Simulation summary

Compound  Symmetry  Case  Theory  Remark  Result  measured
CdSnPSb  No. 160  -  PBE+D3(BJ)  -  computed band gap 0.00 eV  -
LaCrGe3  P63/mmc  -  GGA-PBEsol  -  average volume per atom 18.4 Å^3/atom  volume 19.20 Å³/atom (295 K, diffraction)
NbWSi4  No. 11  -  GGA-PBEsol  -  unit-cell edge length a 4.598 Å; lattice parameter b 4.569 Å; cell parameter along the c axis 7.932 Å; calculated density 7.754 g cm⁻³; average distance from each atom to its closest neighbor 2.629 Å; lattice parameter β (conventional cell) 90.50 °  -
Ti3TaSi4  No. 47  -  LDA  -  average volume per atom 14.2 Å^3/atom  -
LiAuTaCl6  No. 146  at 1.5 GPa  rev-vdW-DF2  -  average volume per atom 21.7 Å^3/atom  -
Ba2SnTiO6  No. 25  -  r²SCAN  doubtful: it includes the strain energy of another functional's geometry  formation energy from the elements -2.94 eV atom⁻¹  -
NaAg2PS4  No. 121  -2.4% uniaxial strain along [001]  LDA  -  unit-cell edge length a 6.022 Å; cell parameter along the c axis 9.154 Å; calculated density 3.981 g cm⁻³; average distance from each atom to its closest neighbor 2.245 Å; shortest S nearest-neighbour distance 2.051 Å; maximum distance from S to its first-shell neighbors 2.051 Å  -
W2MoGe3Si3  No. 8  -  SevenNet-0 (machine-learned potential)  without LO-TO splitting  highest-frequency Γ mode without LO–TO splitting 300 cm^-1  -
PbZnS2  R3m  -  GGA-PBE  doubtful: it includes the strain energy of another functional's geometry  formation energy from the elements -0.49 eV atom⁻¹  -
SnC  No. 186  -  LAK  -  computed Eg^dir 1.218 eV  -
Li2InCd  Fm-3m  at 2 GPa  GGA-PBEsol  doubtful  Fermi velocity averaged over the Fermi surface 12.60 10⁵ m/s  -
RbCuCoF5  No. 74  -  PBE+U  -  formation energy from the elements -2.37 eV atom⁻¹  -